Calculated properties

Q: What does DFT-r2SCAN give for chalcopyrite zinc silicon nitride?
A: The V/N is 10 A^3/atom.

Q: What does r2SCAN+rVV10 give for triclinic HgB2O3 [P-1]?
A: The V/N is 13 A^3/atom.

Task: estimate the r2SCAN+rVV10 result for ThSn2Te4 [I-42d].
Answer: V/N 32 A^3/atom

Q: What does DFT-r2SCAN give for LiMg2Ga [Fm-3m]?
A: The V/N is 18 A^3/atom.
When it is measured, the volume is 17.72 Å³/atom (diffraction).

Q: What does r2SCAN+U give for Mn9O10 [Cm]?
A: The V/N is 13 A^3/atom.

Q: What does DFT-r2SCAN give for orthorhombic GdRhBi [Pnma]?
A: The V/N is 23 A^3/atom.

Q: What does DFT-r2SCAN give for triclinic RbIrF7 [P-1]?
A: The V/N is 16 A^3/atom.

Task: estimate the DFT-PBE result for rhombohedral MgTi2H7 [R-3m].
Answer: V/N 7 A^3/atom

Q: What does DFT-r2SCAN give for monoclinic Rb4Sc5S10 [C2/m]?
A: The V/N is 25 A^3/atom.

Task: estimate the r2SCAN+rVV10 result for tetragonal MgPdIn [P4/mbm].
Answer: V/N 19 A^3/atom

Task: estimate the r2SCAN+rVV10 result for trigonal CaSi2P2F2 [P3m1].
Answer: V/N 18 A^3/atom

Q: What does DFT-r2SCAN give for orthorhombic TaRhAs [Pnma]?
A: The V/N is 15 A^3/atom.